Calculated properties

With r²SCAN, we obtain for rhombohedral Ga$_4$BP$_4$Sb [No. 160] (at a pressure of 3 GPa) a cell volume per atom of 19 Å3/atom.
With PET-OMat-S (machine-learned potential), we obtain for θ-Al2O3 [C2/m] a cell volume per atom of 10 Å3/atom. In experiments on it, the volume is 9.37 Å³/atom (diffraction).
Calculations on hexagonal Sr$_4$Ta$_2$O$_9$ [No. 176] (at the lattice parameters of Ca$_4$Ta$_2$O$_9$) with r²SCAN (remark: without LO-TO splitting) yield a highest-frequency Γ mode without LO–TO splitting of 906 cm⁻¹.
With r²SCAN, we obtain for rhombohedral Ba$_2$GeAl [No. 160] a basal-plane ρλ of 23.36 10⁻¹⁶ Ω m² and a (ρλ)_c of 44.24 10⁻¹⁶ Ω m².